Computed values

compound; space group; system; measured; method; remark; result
SrPtCuGa₂; P4/nmm; -; -; PET-MAD-S 1.6 (machine-learned potential); without LO-TO splitting; highest zone-center phonon 197 cm⁻¹
MoAgCl6; R-3; -; -; DFT (PBEsol); -; volume 23 Å³ per atom
CsCaP; P4/nmm; -; -; MACE-MPA-0 (machine-learned potential); -; bulk modulus 28 GPa
SrCu₃Si₄O₁₂; Im-3; -; -; DFT (PBEsol); -; theoretical band gap 0.9 eV
C₄H₆N₂O₄; P-1; at 1 GPa; -; r2SCAN+D3(BJ)-ATM; doubtful; hole mass (harmonic mean over directions) 3.216 m_e
Ag₄InGa₅; Cm; -; -; PET-OMat-S (machine-learned potential); -; volume 20 Å³ per atom
HfSnPtTe₆; P3m1; -; -; r2SCAN+D3(BJ); -; density of states within about 0.2 eV of the Fermi level 0.274 states/eV per atom
PbCu₂O₃; Cmmm; -; -; DFT (PBEsol); -; lowest optical phonon at the zone centre (negative if imaginary) -120.7 cm⁻¹
BaTi₂O₅; Pnma; (100) biaxial strain, ε = +1.5%; -; rigid-ion Morse (force field); -; "energy relative to the unstrained cell 3.432 meV/atom; mean in-plane stress, positive in tension 2.609 GPa"
GdAsSO₂; Cm; -; -; DFT (PBEsol); -; formation energy -1.9 eV per atom
SrPtO₃; Cmcm; -; -; MACE-MPA-0+D3(BJ) (machine-learned potential); -; lowest optical phonon at the zone centre (negative if imaginary) 86.41 cm⁻¹
HfV₃SiC₂; Cmcm; -; -; DFT (r2SCAN); -; "mean distance to the nearest neighbour 2.125 Å; lattice constant a 3.111 Å; lattice constant b 9.985 Å; lattice constant c 10.83 Å; mean distance from the V site to its first shell of neighbours 2.069 Å"
orthorhombic KAlO₂; -; (001) biaxial strain, ε = +1.6%; -; r2SCAN+rVV10; -; electron effective mass 0.43 electron masses
MoPt₅; P-62m; -; -; DFT (r2SCAN); -; "lattice constant a 4.814 Å; lattice constant c 4.574 Å; density 19.38 g/cm³; mean distance to the nearest neighbour 2.759 Å"
MgPb₃Se₂Te₂; Cmm2; -; -; DFT (LDA); -; theoretical band gap 0.6 eV
ZrP2O6H2; P-3m1; -; -; HSE06+D3; doubtful; hole mass (harmonic mean over directions) 1.854 m_e
Cs₂K₂Zn₄Sb₃P; Cm; +0.8% [001] uniaxial strain; -; DFT (r2SCAN); -; volume 32 Å³ per atom
HgGaF₅; Immm; -; -; MACE-MPA-0 (machine-learned potential); -; volume 15 Å³ per atom
UNi₅; F-43m; (111) in-plane biaxial strain of +4.5%, no out-of-plane cell relaxation; -; LDA+SOC; -; "energy relative to the unstrained cell 69.79 meV/atom; mean in-plane stress, positive in tension 18.48 GPa"
Rh₃NiGa₂; P-3m1; -; -; PBEsol+DMFT; -; "largest lasting moment of a d shell in the paramagnet 0.585 μB; largest instantaneous moment of a d shell 1.190 μB; mass enhancement of the quasiparticles 1.837"
MnFe₃Si₄; R3; -; -; DFT (r2SCAN); doubtful: it includes the strain energy of another functional's geometry; formation energy -0.3 eV per atom
chalcopyrite AgAlSe₂; -; (001) biaxial strain, ε = -0.5%; unstrained AgAlSe2 (chalcopyrite, I-42d): a = 5.956, c = 10.75 Å, density 5.07 g/cm³ (X-ray); hybrid DFT (HSE06); -; "lattice constant a 5.977 Å; lattice constant c 11.05 Å; density 4.928 g/cm³; mean distance to the nearest neighbour 2.463 Å; shortest distance from Ag to its first shell of neighbours 2.667 Å; longest distance from Ag to its first shell of neighbours 2.667 Å"
MgCdHg₂Se₄; P3m1; P3m1-ordered, unlike-pair fraction 30%; -; SCAN+rVV10; doubtful: it includes the strain energy of another functional's geometry; energy relative to the P3m1 order with 20% unlike pairs 2.041 meV/atom
BaZnS₂O₈; P-3; -; -; DFT (PBEsol); without LO-TO splitting; highest zone-center phonon 1119 cm⁻¹
TiAu₄; Pnma; (001) biaxial strain, ε = +1.5%; -; DFT (PBEsol); -; volume 17 Å³ per atom
Y₂TiFe₃Ge₄; C222; -; -; vdW-DF2; -; "density of states within about 0.2 eV of the Fermi level 0.775 states/eV per atom; spin polarisation near the Fermi level -35.34 %; largest spin moment on one atom 1.827 μB"
Te2AsPCl2; Cm; -; -; DD-PBE0+SOC; doubtful: the k-points may have missed a band edge, or a crossing of bands; theoretical band gap 1.0 eV
RbNa₂Bi; Cmcm; -; -; MACE-MPA-0 (machine-learned potential); -; elastic Debye temperature 125.0 K
TaP; I4₁md; -; band gap 0 eV (metallic, no gap); HISS; -; theoretical band gap 0.0 eV
AuCu₂Li; I-4m2; -; -; PET-MAD-S 1.6 (machine-learned potential); -; volume 13 Å³ per atom
ZrV₃O₈; Cm; -; -; hybrid DFT (HSE06); -; largest spin moment on one atom 1.123 μB
CoAg3; Pm-3m; -; -; DFT (PBEsol); -; "density of states within about 0.2 eV of the Fermi level 1.486 states/eV per atom; shear modulus (Hill average) 38.32 GPa; Young's modulus (Hill average) 104.7 GPa; elastic constant C11 155.2 GPa; elastic constant C12 118.2 GPa; elastic constant C44 62.14 GPa"